First-principles data

As measured, In0.5Al0.5P (zincblende random alloy, F-43m) has a smallest direct gap of 2.6 eV (film, low-temperature optical absorption). At the GW (G0W0@PBE) level, ordered In$_{0.5}$Al$_{0.5}$P [P-4m2] shows a computed energy gap of 2.26 eV.